crystal, symmetry, theory, heat of formation [eV atom⁻¹], measured
corundum (Al2O3), -, r2SCAN meta-GGA, -3.33, "formation enthalpy -1675.7 kJ/mol (corundum, single crystal, 298.15 K, combustion calorimetry)"
tetragonal MoO2, -, r2SCAN+U+rVV10, -2.07, "formation enthalpy -130 kcal/mol (tetragonal, TiO2 type, 298 K)"
WNi6Zn, #123, r2SCAN meta-GGA, -0.13, -
GdICl2, #12, r2SCAN+rVV10, -2.28, -
Cu2CdGeTe2S2, C2, r2SCAN+rVV10, -0.34, -
Gd2Mo4O15, #2, r2SCAN+U, -2.47, -
Sc12Ni5Pb, #71, r2SCAN meta-GGA, -0.39, -
wolframite-type GaTaO4, -, HSE06 hybrid DFT, -2.53, -
Sc3Ir2Cu, Cmmm, r2SCAN meta-GGA, -0.85, -
LiLaBi2, #129, r2SCANh, -0.95, -
brucite Mg(OH)2, -, r2SCAN meta-GGA, -1.87, formation enthalpy -1.916 eV per atom (at 298 K)
HfPd12Ge3, #123, r2SCAN meta-GGA, -0.48, -
BiAsSe3, #62, r2SCAN+D4, -0.25, -
Ge5As2Te8, #164, r2SCAN+rVV10, -0.01, -
HfNi2Si3, #139, r2SCAN meta-GGA, -0.66, -
LiLaSb, P4/nmm, r2SCAN+rVV10, -1.08, -